Simulation summary

Calculations on epsilon-I₄Te (+2.4% biaxial (001) strain at constant perpendicular cell length) with r2SCAN+D3(BJ) yield a mean electron effective mass of 1.25 electron masses.

Calculations on IrO₆Sc₃ (space group R3̄) (under biaxial strain of -1% in the (0001) plane) with SevenNet-l3i5 (machine-learned potential) yield a volume of 12 Å³ per atom.

With HSE06, we obtain for Ni3CoInBi (space group P-6m2) a formation energy of 0.2 eV per atom.

Calculations on tetrataenite (FeNi) (-2.4% axial strain in the [001] direction) with r²SCAN yield a net magnetic moment of 1.7 μB per atom. In the lab, unstrained Fe0.5Ni0.5 (alloy, Fm-3m) shows a saturation moment per atom of 1.69 μB (experimental value quoted from Swartzendruber et al.).